| Crystal | Symmetry | Case | Theory | Remark | Result | observed |
|---|---|---|---|---|---|---|
| CrPtS4 | P2/m | +1.5% uniaxial strain along [001] | rev-vdW-DF2 | - | net magnetic moment 0.40 μB/atom | - |
| ordered In0.8Ga0.2P | #44 | uniaxially strained by -2.4% along [001] | MACE-MPA-0 (machine-learned potential) | - | energy relative to the unstrained cell 2.457 meV/atom; uniaxial stress, positive in tension -1.290 GPa | - |
| InScN2 | P3m1 | -1% biaxial strain in the (0001) plane | GGA-PBE | doubtful | hole mass (harmonic mean over directions) 1.089 m_e | - |
| Ga3InS3Se | #156 | uniaxially strained by -1% along [0001] | PBE+D3(BJ) | - | lattice constant a 3.707 Å; lattice constant c 15.63 Å; density 4.456 g/cm³; mean distance to the nearest neighbour 2.425 Å; shortest distance from In to its first shell of neighbours 2.496 Å; longest distance from In to its first shell of neighbours 2.614 Å | - |
| Hf2NaO6Sc | #25 | at the lattice parameters of NaLuHf2O6 | GGA-PBEsol | - | calculated band gap 3.02 eV | - |
| GaInK2Se4 | #121 | at the lattice parameters of Tl2InGaSe4 | GGA-PBEsol | - | mean distance to the nearest neighbour 2.684 Å; mean distance from the K site to its 10 nearest neighbours 3.370 Å | - |
| hexagonal GaInO3 | #194 | uniaxially strained by +1.5% along [0001] | LDA | - | calculated band gap 1.46 eV | unstrained GaInO3 (β-Ga2O3 type, C2/m): band gap 3.3 eV (approximate) |
| FeZr2 | #140 | under +3.38% shear between [001] and [110] | r²SCAN | - | mean distance to the nearest neighbour 2.671 Å; shortest distance from Fe to its first shell of neighbours 2.657 Å; longest distance from Fe to its first shell of neighbours 2.875 Å | - |
| CdCl6Cu2Mn | #146 | - | GGA-PBEsol | - | volume 22.0 Å³/atom | - |
| rutile GeO2 | P42/mnm | +1.5% biaxial strain in the (001) plane | GGA-PBE | without LO-TO splitting | highest zone-center phonon frequency 762 cm-1 | unstrained GeO2 (rutile-type, P42/mnm): highest zone-centre phonon 873 cm⁻¹ (300 K, micro-Raman spectroscopy) |
| AlB2Cr2 MAB phase | - | +1% biaxial strain in (100), no Poisson relaxation | GGA-PBEsol | - | density of states within about 0.2 eV of the Fermi level 0.495 states/eV per atom; energy relative to the unstrained cell 3.203 meV/atom; mean in-plane stress, positive in tension 5.519 GPa | - |
| BiCl3 (bismuth chloride) | - | 2D form, ΔL/L0 = +1.6% along the in-plane direction orthogonal to a shortest lattice vector, other dimensions clamped | GGA-PBE | - | mean distance to the nearest neighbour 2.754 Å; height between the outermost atoms 3.127 Å; shortest distance from Cl to its first shell of neighbours 2.754 Å; longest distance from Cl to its first shell of neighbours 2.757 Å | - |
| CuO (cupric oxide) | - | 2D form, at the lattice parameters of SnO | GGA-PBE | - | work function 5.10 eV | - |
| ordered Sn0.5Ge0.5Te | #31 | - | optB88-vdW | - | volume 32.6 Å³/atom | - |
| In2LaO6Y | #156 | at 6 gigapascals | GGA-PBEsol | - | volume 12.8 Å³/atom | - |
| CeZn5 | P6/mmm | - | GGA-PBEsol | - | density 7.737 g/cm³; mean distance to the nearest neighbour 2.659 Å; lattice constant a 5.262 Å; lattice constant c 4.180 Å; mean distance from the Ce site to its 18 nearest neighbours 3.253 Å | a = 5.42, c = 4.17 Å (hexagonal) |
| Janus SSeSn | #156 | - | rev-vdW-DF2 | - | volume 25.1 Å³/atom | - |
| AsCu2PPb | #99 | - | rSCAN | - | density of states within about 0.2 eV of the Fermi level 0.354 states/eV per atom | - |
| GeSiO4 | P321 | -1% uniaxial strain along [0001] | PET-MAD-S 1.6+D3(BJ) (machine-learned potential) | - | volume 16.3 Å³/atom | - |
| S2SeZn3 | #156 | +3% (0001) biaxial strain | r²SCAN | - | hole mass (harmonic mean over directions) 0.434 m_e; energy relative to the unstrained cell 16.11 meV/atom; mean in-plane stress, positive in tension 4.120 GPa | - |
| AuSeTeTl | #156 | at 2 gigapascals | rVV10 | doubtful | density of states within about 0.2 eV of the Fermi level 0.332 states/eV per atom | - |
| ordered CdSe0.5Te0.5 | #156 | -1.5% (0001) biaxial strain | GGA-PBE | - | strain normal to the (0001) plane 1.167 % | - |
| GeBiSbTe4 | R3m | - | LDA | doubtful: the gap is so narrow that the bands may be inverted | hole mass (harmonic mean over directions) 0.131 m_e | - |
| InS (indium monosulfide) | - | 2D form | HSE | - | ionization energy 6.89 eV | - |
| Fe | Fm-3m | +4.5% biaxial strain in the (110) plane, other dimensions held | MACE-MPA-0 (machine-learned potential) | - | energy relative to the unstrained cell 11.29 meV/atom; mean in-plane stress, positive in tension 2.685 GPa | - |
| O6TiZr2 | #164 | - | SevenNet-0 (machine-learned potential) | - | volume 10.7 Å³/atom | - |
| BrF3 | Cmc21 | - | LDA | doubtful: it relaxed to a cell whose proportions differ from the given one's by over 8% | mean electron effective mass 1.39 m_e | - |
| AlAs4BGa2 | #156 | - | GGA-PBEsol | - | lowest optical phonon at the zone centre (negative if imaginary) 48.60 cm⁻¹ | - |
| B2 AuMg | - | - | SevenNet-l3i5 (machine-learned potential) | without LO-TO splitting | highest zone-center phonon frequency 190 cm-1 | - |
| Na2Bi2S3Te | Cm | - | PBEsol+D3 | - | mean electron effective mass 0.21 m_e | - |
| ordered Sb2S1.5Se1.5 | #11 | -1% (001) biaxial strain | r²SCAN+D3(BJ) | - | mean electron effective mass 0.34 m_e | - |
| AsISrZn | #25 | - | GGA-PBEsol | doubtful | hole mass (harmonic mean over directions) 2.250 m_e | - |